Simulation summary

compound & space group & method & result & experiment \\
\hline
hexagonal Sc₃In & P6₃/mmc, No. 194 & rev-vdW-DF2 & local spin moment on Sc 0.32 μ_B & ordered moment 0.066 μB (for Sc, magnetisation) \\
C14 ScFe₂ & - & vdW-DF3-opt2 & local spin moment on Sc 0.31 μ_B; local spin moment on Fe 1.54 μ_B & - \\